Calculated properties

Task: estimate the CHGNet 0.3.0 (machine-learned potential) result for W (Im-3m).
Answer: longitudinal speed of sound in a polycrystal 4.215 km/s, transverse speed of sound in a polycrystal 1.684 km/s and elastic Debye temperature 224.7 K
Experiment gives W (Im-3m) a longitudinal speed of sound of 5221 m/s (293 K), a transverse speed of sound of 2879 m/s (bcc, polycrystal) and a Debye temperature of 383 K (compiled low-temperature limit).

Task: estimate the r2SCAN+D3(BJ) result for S4Te4W3Zr (No. 156).
Answer: density 7.981 g/cm³, mean distance to the nearest neighbour 2.562 Å, lattice constant a 3.406 Å, lattice constant c 26.54 Å and mean distance from the Zr site to its 6 nearest neighbours 2.716 Å

Q: What does revPBE give for AlAs6Ga5 (No. 8)?
A: The hole mass (harmonic mean over directions) is 0.069 m_e.

Task: estimate the PBE result for Fe6PrSi6 (No. 191).
Answer: lattice constant a 4.983 Å and lattice constant c 7.925 Å

Task: estimate the PBEsol result for AsIMg2 (No. 160) (uniaxial [11-20] strain of -1.5%).
Answer: calculated band gap 0.60 eV

Task: estimate the PBEsol result for AlBNP (No. 156).
Answer: formation energy -0.82 eV per atom

Q: What does PBE0@PBE give for Ge3N8Si3 (No. 6) (-2.4% (001) biaxial strain)?
A: The calculated band gap is 5.53 eV.

Q: What does GW (G₀W₀@PBE) give for CsGeI3 (Pm-3m) (on the lattice of CsSnI3)?
A: The calculated band gap is 1.33 eV.
When unstrained CsGeI3 (R3m) is measured, the band gap is 1.74 eV (300 K, band-edge photoluminescence peak).

Task: estimate the SevenNet-0+D3(BJ) (machine-learned potential) result for InAlO3 (I4/mcm) (remark: without LO-TO splitting).
Answer: highest zone-center phonon 888 cm⁻¹

Task: estimate the r²SCAN result for B2 AlRh.
Answer: elastic constant C44 123.2 GPa, Poisson's ratio (Hill average) 0.289, longitudinal speed of sound in a polycrystal 6.640 km/s, transverse speed of sound in a polycrystal 3.618 km/s and elastic Debye temperature 508.0 K

Q: What does PBE0 give for sulvanite-type Cu3Se4Ta?
A: The calculated band gap is 3.26 eV.
As measured, it has a band gap of 2.36 eV (powder, optical measurement).

Task: estimate the PBE result for InAl2N3 (P63mc).
Answer: volume 12.4 Å³ per atom

Q: What does r²SCAN give for Al5AsP4 (No. 82)?
A: The formation energy is -0.73 eV per atom.

Q: What does PET-MAD-S 1.6 (machine-learned potential) give for Ge3Si2Sn (No. 8) (ordered Cm structure with 44% unlike-atom pairs)?
A: The formation energy is 0.06 eV per atom.

Task: estimate the PBEsol result for CoGeTi (No. 189) (-0.8% (0001) biaxial strain).
Answer: density of states within about 0.2 eV of the Fermi level 0.776 states/eV per atom, largest spin moment on one atom 0.000 μB, energy relative to the unstrained cell 1.433 meV/atom and mean in-plane stress, positive in tension -2.166 GPa

Q: What does PET-MAD-S 1.6 (machine-learned potential) give for C3HfSi3Ta5 (No. 8) (-3% (001) biaxial strain)?
A: The energy relative to the unstrained cell is 32.02 meV/atom and the mean in-plane stress, positive in tension is -12.51 GPa.

Task: estimate the PET-OMat-S (machine-learned potential) result for Ba2CrS6V (No. 164) (remark: without LO-TO splitting).
Answer: highest zone-center phonon 343 cm⁻¹

Q: What does PBEsol give for HgS2Zn (No. 156)?
A: The volume is 22.2 Å³ per atom.

Q: What does rev-vdW-DF2 give for hcp Pd (P63/mmc)?
A: The density of states within about 0.2 eV of the Fermi level is 2.423 states/eV per atom and the mean Fermi velocity is 2.403 10⁵ m/s.

Task: estimate the PBE result for Au3Al2GaS6 (Cm) (remark: doubtful).
Answer: density of states within about 0.4 eV of the Fermi level 0.293 states/eV per atom

Q: What does PBE give for GeMoS2Se2 (No. 8) (constrained to the SnMoS2Se2 lattice)?
A: The density of states within about 0.2 eV of the Fermi level is 0.434 states/eV per atom.

Q: What does PBE+U give for BaCr2O5 (No. 12)?
A: The formation energy is -2.35 eV per atom.

Task: estimate the PBEsol+D3(BJ)+U result for ZnCdTe2 (P-4m2) (+3.6% biaxial strain in the (001) plane, other dimensions held).
Answer: lowest optical phonon at the zone centre (negative if imaginary) 44.84 cm⁻¹

Task: estimate the r²SCAN result for AsIn2P (No. 31).
Answer: bulk modulus 63 GPa

Q: What does PW91 give for I3PbTl (No. 221) (under 2 GPa pressure)?
A: The electron effective mass is 0.12 electron masses.

Q: What does optB86b-vdW give for CdSnTe2 (No. 12) (constrained to the SnGeTe2 lattice)?
A: The density of states within about 0.2 eV of the Fermi level is 0.279 states/eV per atom and the mean Fermi velocity is 6.592 10⁵ m/s.

Q: What does r²SCAN give for O6Pb2SnZr (No. 8)?
A: The formation energy is -2.19 eV per atom.

Task: estimate the HSE03 result for w-AlN.
Answer: calculated band gap 5.29 eV
Experimentally, it has a band gap of 6.2 eV (wurtzite, 300 K, direct).

Q: What does PBE+U give for GeO8Ti3 (No. 123)?
A: The calculated smallest direct gap is 0.595 eV.

Task: estimate the PBEsol result for Co4NbTi (No. 216) (remark: doubtful).
Answer: density of states within about 0.2 eV of the Fermi level 1.500 states/eV per atom and largest spin moment on one atom 0.115 μB

Q: What does PBE give for AsBiGe2Te5 (No. 156) (ordered P3m1 structure with 40% unlike-atom pairs)?
A: The calculated band gap is 0.15 eV.

Task: estimate the LDA result for IrNi3 (No. 166).
Answer: magnetic moment 0.50 μB per atom